{"formula": "lithium calcium tin telluride Li2Ca2Sn2Te5", "sg": "No. 164", "xc": "r²SCAN", "volume [Å^3/atom]": 30.2}
{"formula": "DyGeSe3", "sg": "No. 148", "xc": "HSE06+D3", "heat of formation [eV/atom]": -1.20}
{"formula": "scandium copper antimonide Sc3Cu3Sb4", "sg": "No. 220", "xc": "r²SCAN", "calculated density [g/cm^3]": 6.74, "ΔE vs. competing phases [meV/atom]": 49, "cohesive energy (E_coh) [eV/atom]": 4.01}
{"formula": "Ca3SiO", "sg": "No. 166", "xc": "HSE", "heat of formation [eV/atom]": -1.47}
{"formula": "TlAlTeO6", "sg": "P321", "xc": "r²SCAN", "volume [Å^3/atom]": 11.5}
{"formula": "cesium iridium telluride CsIrTe2", "sg": "No. 166", "case": "elements: metals", "xc": "r2SCAN+rVV10", "E_form of the lowest-energy stoichiometric antisite pair [eV]": 2.55}
{"formula": "SrY4Si3O13", "sg": "No. 173", "case": "(0001) surface", "xc": "r²SCAN", "surface energy γ [J/m^2]": 1.07}
{"formula": "nickel silver germanide Ni48Ag13Ge17", "sg": "No. 143", "xc": "r²SCAN", "heat of formation [eV/atom]": -0.16}
{"formula": "TaPd2 intermetallic", "sg": "No. 71", "xc": "r²SCAN", "bulk modulus B0 [GPa]": 224}
{"formula": "Ge31MoAsTe7Se24", "sg": "No. 8", "xc": "r2SCAN+rVV10", "remark": "the magnetic order is undecided", "total magnetic moment per atom [μB/atom]": 0.05}
{"formula": "platinum rhodium oxide Pt2RhO6", "sg": "No. 136", "xc": "r²SCAN", "largest atom-resolved magnetic moment [μB]": 0.26, "magnetization [T]": 0.00, "modulus of the electron spin polarization P(EF) [%]": 0.00, "min(E_non-FM) − EFM [meV per magnetic atom]": -5}
{"formula": "VNi5 intermetallic", "sg": "No. 10", "case": "(001) surface", "xc": "the study of adsorption in HSE06 (starting from r2SCAN's structures)", "E_ads of CO (HSE06) [eV]": -1.17}
{"formula": "Al2SnSe2S2", "sg": "No. 15", "xc": "GGA-PBEsol", "rigidity modulus [GPa]": 22, "elastic modulus (E) [GPa]": 51}
{"formula": "lead cadmium iodide Pb3CdI8", "sg": "No. 166", "xc": "r2SCAN+rVV10", "total magnetic moment per atom [μB/atom]": 0.00}
{"formula": "iron aluminum nitride Fe3Al4N5", "sg": "No. 21", "case": "(111) surface", "xc": "r²SCAN", "surface energy γ [J/m^2]": 2.05}
{"formula": "calcium yttrium platinum telluride CaY8PtTe8", "sg": "No. 148", "case": "(2-1-16) surface", "xc": "RPBE", "RPBE adsorption energy of H [eV]": -0.55}
{"formula": "Ge3I4Br2", "sg": "No. 43", "case": "gap: HSE06", "xc": "the Bethe-Salpeter equation (on r2SCAN's bands)", "lowest singlet exciton binding energy from the Bethe–Salpeter equation [eV]": 0.231, "energy separation from S1 to the first bright excitonic state [meV]": 0.000, "offset above S1 of the lowest singlet exciton that is not optically dark [meV]": 0.000, "total oscillator strength per unit volume of the lowest-energy bright exciton [per nm³]": 1.81, "f_osc (first bright exciton, optimal polarization) [per nm³]": 5.4, "singlet–triplet energy gap ΔEST [meV]": 242.5}
{"formula": "SrPtSi4O10", "sg": "No. 130", "xc": "HSE", "computed smallest direct gap [eV]": 5.03, "calculated density [g/cm^3]": 4.19, "ΔE vs. competing phases [meV/atom]": 5}
{"formula": "aluminum niobium oxide AlNbO3", "sg": "No. 189", "case": "(10-12) surface", "xc": "r²SCAN", "ionisation energy [eV]": 3.99}
{"formula": "magnesium palladium telluride MgPd2Te6", "sg": "No. 148", "xc": "r2SCAN+rVV10", "bulk modulus B0 [GPa]": 52}
{"formula": "palladium vanadium telluride PdVTe2", "sg": "No. 53", "xc": "r2SCAN+rVV10", "largest atom-resolved magnetic moment [μB]": 2.00, "magnetization [T]": 0.00, "modulus of the electron spin polarization P(EF) [%]": 0.00, "min(E_non-FM) − EFM [meV per magnetic atom]": -49}
{"formula": "Tl4SrTe3", "sg": "I4/mcm", "xc": "HSE", "computed bandgap energy [eV]": 0.60}
{"formula": "Ca2MgRe3", "sg": "P63/mmc", "xc": "r²SCAN", "total magnetic moment per atom [μB/atom]": 0.00}
{"formula": "copper iron sulfide CuFeS2", "sg": "No. 115", "xc": "HSE", "computed smallest direct gap [eV]": 1.64, "experiment": "CuFeS2 (I-42d): smallest direct gap 0.76 eV (film, spectroscopic ellipsometry)"}
{"formula": "CsLiCa2Tc2O10", "sg": "No. 129", "xc": "HSE", "computed smallest direct gap [eV]": 2.22}
{"formula": "Ge2Se3", "sg": "P-31m", "xc": "HSE", "computed smallest direct gap [eV]": 2.50, "computed band gap with SOC [eV]": 2.41, "calculated density [g/cm^3]": 3.88, "ΔE vs. competing phases [meV/atom]": 10, "experiment": "Ge2Se3 (amorphous): optical gap 1.8 eV"}
{"formula": "BaThCuZnSi2", "sg": "No. 11", "xc": "r²SCAN", "remark": "the magnetic order is undecided", "largest atom-resolved magnetic moment [μB]": 0.06, "magnetization [T]": 0.04, "modulus of the electron spin polarization P(EF) [%]": 6}
{"formula": "tetragonal CsN3", "sg": "I4/mcm", "xc": "r²SCAN", "bulk modulus B0 [GPa]": 18, "experiment": "bulk modulus 18 GPa (powder, 295 K, synchrotron XRD in a diamond anvil cell)"}
{"formula": "KTiW3Si8N16", "sg": "No. 187", "xc": "r²SCAN", "total magnetic moment per atom [μB/atom]": 0.00}
{"formula": "scandium titanium carbide Sc2Ti8C9", "sg": "No. 12", "xc": "r²SCAN", "remark": "the magnetic order is undecided", "total magnetic moment per atom [μB/atom]": 0.05}
{"formula": "Zn2W3O8", "sg": "P63mc", "xc": "the study of doping limits (r2SCAN, against HSE06's band edges)", "E_pin(p-type) − E_VBM [eV]": 0.34, "n-type dopability limit below the conduction-band minimum (CBM) [eV]": 0.32}
{"formula": "SiTe2", "sg": "No. 122", "xc": "r2SCAN+rVV10", "total magnetic moment per atom [μB/atom]": 0.00}